First-principles data

compound; symmetry; system; experiment; method; remark; result
InHfY2N; P4/mmm, tetragonal; -; -; SevenNet-0 (machine-learned potential); without LO-TO splitting; highest optical phonon frequency at Γ 333 cm-1
VYOSe2; C2/m, monoclinic; -; -; PBEsol+SOC; -; "density of states N(E) averaged over approximately E_F ± 0.4 eV 0.584 states/eV per atom; largest on-site spin moment 1.867 μB; largest magnitude of the atomic orbital moment μ_L 0.046 μB"
SO3; Pnna; -; SO3 (Pna21): volume = 14.49 Å³/atom (diffraction); GGA-PBEsol; -; atomic volume 8.5 Å3/atom
NiAlGe; P4/nmm; -; -; MACE-MPA-0 (machine-learned potential); -; K_0 113 GPa
YZn2Ga2; I4/mmm; at 4.5 GPa; -; LDA; -; atomic volume 16.2 Å3/atom
Sn3Pb3Se2Te4; C2/m, monoclinic; -; -; HSE; -; calculated energy gap 0.47 eV
Pb4SeS2Te; C2/m, monoclinic; -; -; HSEsol; -; K_0 56 GPa
NbTaZr2Ge2; Immm, orthorhombic; (001) in-plane biaxial strain of -1.5%; -; r²SCAN; -; "longest Nb–neighbour distance in the first coordination sphere 2.786 angstrom; out-of-plane strain normal to (001) 0.788 %"
CuMgCa; I4mm, tetragonal; -; -; HSE; -; "mean Fermi velocity ⟨v_F⟩ 5.814 10⁵ m/s; Hill shear modulus 22.83 GPa; Young's modulus E in the Hill approximation 56.70 GPa; elastic stiffness coefficient c11 66.05 GPa; elastic stiffness coefficient c12 22.36 GPa; elastic stiffness coefficient c13 24.74 GPa"
CoCs2S2F; P-3m1, trigonal; uniaxial strain ∥ [0001]: +0.75%; -; r2SCAN+rVV10; -; calculated min. direct gap 1.430 eV
Sc2PBi; P63/mmc; +0.5% biaxial strain in the (11-20) plane; -; LDA; doubtful: it relaxed to a cell whose proportions differ from the given one's by over 8%; "density of states N(E) averaged over approximately E_F ± 0.2 eV 0.672 states/eV per atom; strain energy per atom 0.292 meV atom⁻¹; ⟨σ_∥⟩ (tension positive) 0.401 GPa"
NbAgCo4; F-43m; -; -; BEEF-vdW; doubtful; enthalpy of formation 0.05 eV/atom
IrTiSi; Pnma, orthorhombic; -; -; GGA-PBEsol; -; K_0 227 GPa
PdCoP; P4/nmm, tetragonal; -; -; r²SCAN; -; ρλ product along [001] 33.61 10⁻¹⁶ Ω m²
2H-WSe2; -; external pressure of 3 GPa; -; r2SCAN+D3(BJ); -; ΔV/V_0 -5.202 %
Zr4TiS3Se7; P3m1, trigonal; -; -; LDA; doubtful: it includes the strain energy of another functional's geometry; enthalpy of formation -1.38 eV/atom